Calculated properties

[revPBE] CrB-type ZrNi, (001) surface, 6.1 Å film: density of states within about 0.2 eV of the Fermi level = 1.080 states/eV per atom
[DFT-LDA] CaBGeP, (100)-oriented slab, about 8 Å thick (on the ordered crystal's own axes), with Pb for the outermost Ge (remark: doubtful): density of states within about 0.2 eV of the Fermi level = 0.507 states/eV per atom
[optB88-vdW] Ge8SSe5Te2 [Pm]: formation energy = -0.26 eV/atom
[PET-MAD-S 1.6+D3(BJ) (machine-learned potential)] monoclinic SnPtS4 [C2/m] (remark: without LO-TO splitting): highest zone-center phonon frequency = 340 cm-1
[DFT-LDA] monoclinic GeSi2N4 [P21/m], (010) surface, 4.4 Å film: surface energy = 2.96 J/m2
[GGA-PBE] rhombohedral NaLiTaNbO6 [R3], point defect Ca_Na, 1 in 4 (remark: doubtful): substitution energy = -1.49 eV
[GGA-PBEsol] Ga2AlBN4 [Pm], neutral B vacancy, 32-atom cell: mean outward shift of the defect site's first shell of neighbours = 0.378 Å, largest shift of a host atom = 0.518 Å
[GGA-PBEsol] trigonal Ag2ClBr [P3m1], point defect Zn_Ag (next to 1 Br and 3 Cl), 1 in 18: substitution energy = 0.10 eV
[r²SCAN+rVV10] orthorhombic GePb3C3Sn [Pmm2]: density of states within about 0.4 eV of the Fermi level = 0.153 states/eV per atom
[DFT-LDA] rhombohedral Cu3TeS3Cl [R3m], point defect Br_Cl, 1 in 4: calculated widest gap near the Fermi level = 0.588 eV, calculated gap between filled and empty levels = 0.588 eV
[PBE+D3(BJ)] hexagonal Ga2TeSe [P63mc], free-standing 2D crystal, 2 layers: cleavage energy = 0.32 J/m2
[PET-OMat-S (machine-learned potential)] hexagonal MgCo6P4 [P-6m2]: volume = 11.4 Å³/atom; vs lab value: volume 11.62 Å³/atom (diffraction)